formula  space group  case  functional  remark  result  expt.
Ge3 Pt4 Si1  Pm, No. 6  -  DFT (PBE)  -  near-Fermi-level density of states (DOS, window half-width ≈ 0.2 eV) 0.253 states/eV per atom  -
Bi1 Ga1 Te3  -  2D sheet  DFT (PBEsol)  -  average nearest-neighbor distance 2.733 angstrom; thickness d from the bottommost to the topmost atom 4.360 angstrom; a-axis lattice constant 4.116 angstrom; unit-cell edge length b 24.43 angstrom; average distance from the Ga site to its first coordination shell 2.720 angstrom  -
Mg1 O1  Fm-3m, No. 225  -1.5% strain applied along the [110] axis  DFT (PBE)  -  ρ 3.529 g/cc; average nearest-neighbor distance 2.108 angstrom; shortest O nearest-neighbour distance 2.108 angstrom; maximum first-shell bond length around oxygen 2.134 angstrom; average strain perpendicular to the loading direction 0.271 %  unstrained Mg1 O1 (magnesia, Fm-3m): density = 3.58 g/cm³
Mo4InSe8  F-43m  +3% uniaxial strain along [110]  DFT (r2SCAN)  doubtful: the cells may differ in a second way, such as a distortion that only some of them made, so their differences needn't come from the stated change  net magnetization 0.1 μB per atom  -
Cu4 Ni3  C2/m, No. 12  +1% strain applied along the [010] axis  DFT (PBEsol)  -  net magnetization 0.0 μB per atom  -
NaInS2  I-42d  -  PET-MAD-S 1.6 (machine-learned potential)  -  formation energy -1.1 eV/atom  -
C1 Ge7  Amm2, No. 38  -  DFT (r2SCAN)  -  formation energy 0.3 eV/atom  -
Nb1 O4 Tl1  Cmmm, No. 65  -  DFT (PBE)  -  hole eff. mass (directional harmonic avg.) 2.440 mₑ  -
Ga1 In3 P1 Sb3  Pmm2, No. 25  biaxially strained by +0.75% in the (001) plane  MACE-MPA-0 (machine-learned potential)  -  lowest zone-center optical phonon frequency (negative if imaginary) 42.51 cm^-1  -
Mo1 S4 W1  P-3m1, No. 164  -  PBE+D3(BJ)  -  average volume per atom 17 Å³ per atom  -
Rb2 Te1  P63/mmc, No. 194  at 6 gigapascals  DFT (PBE)  -  theoretical E_g 2.2 eV  Rb2 Te1 (phase not stated) at ambient pressure: band gap = 3.3 eV
B3 AlP  -  -4.5% strain applied along the [110] axis  DFT (LDA)  without LO-TO splitting  highest Γ-point phonon frequency 461 cm^-1  unstrained AlP (zincblende, F-43m): zone-centre TO phonon = 439.4 cm⁻¹ (single crystal)
Br1 Mg2 P1  R-3m, No. 166  -  DFT (PBE)  -  CBM effective mass 0.31 mₑ  -
CdI2-type FeBr2  -  +1% strain applied along the [11-20] axis  DFT (LDA)  -  near-Fermi-level density of states (DOS, window half-width ≈ 0.2 eV) 1.050 states/eV per atom; ⟨v_F⟩ 1.045 10⁵ m/s; spin polarization ratio near the Fermi energy -100 %; highest spin magnetic moment among all atomic sites 3.436 Bohr magnetons; total energy per atom referenced to zero strain 0.525 meV/atom; axial stress under uniaxial loading (tensile positive) 0.676 GPa  unstrained FeBr2 (CdI2-type, P-3m1): ordered moment = 4.4 μB (for Fe)
Si1 Ti1 W1  P-62m, No. 189  -  DFT (r2SCAN)  -  near-Fermi-level density of states (DOS, window half-width ≈ 0.2 eV) 0.808 states/eV per atom  -
TiNbRu2  P4/mmm  -  DFT (r2SCAN)  -  average volume per atom 15 Å³ per atom  -